DFT results

Calculations on AlB2-type WB$_{2}$ with HSE06 yield a bulk modulus B of 347 GPa. In experiments on WB2 (P63/mmc), the bulk modulus is 349 GPa (powder, ultrasonic).

With HSE06, we obtain for Y4AlSiNO8 [P21/c] a calculated minimum vertical band gap of 5.415 eV.

Calculations on Mg5SSe4 [Immm] with LDA (remark: doubtful) yield a m$_{e}$* of 0.29 m_e.

Calculations on BaTa7O9 [P4/mmm] with MACE-MPA-0 (machine-learned potential) yield an average volume per atom of 13.2 Å3/atom.

With HSE06, we obtain for Sn$_{2}$Ta$_{2}$S$_{7}$Se [No. 156] (under +3% shear between [11$\bar{2}$0] and [1$\bar{1}$00]) a density of states N(E) averaged over approximately E$_{F}$ ± 0.4 eV of 0.254 states/eV per atom.

With HSE06, we obtain for Yb2O2S [P-3m1] (at 6 GPa) (remark: 4f levels left out) a calculated minimum vertical band gap of 4.362 eV and a harmonic average of the effective mass of holes over crystal directions of 0.807 m_e.

Calculations on ordered In$_{0.5}$Ga$_{0.5}$P [No. 156] (under biaxial strain of -1.5% in the (0001) plane) with r²SCAN yield a lattice strain Δd/d$_{0}$ of the (0001) planes of 0.665 %.

Calculations on CsCN [Cc] (at 0.5 GPa) with DD-r²SCANH yield a calculated minimum vertical band gap of 9.228 eV.